Simulation summary

crystal; symmetry; system; theory; average volume per atom [Å³ per atom]; measured
Ni15O16; R-3m; -; r2SCAN meta-GGA; 9; -
InGaAs2; I-42d; -; r2SCAN+rVV10; 25; -
monoclinic Zr4N5; C2/m, #12; NSP calculation; r2SCAN meta-GGA; 14; -
NaVO3; P4mm; -; r2SCAN+rVV10; 11; NaVO3 (Cc): volume = 13.74 Å³/atom (diffraction)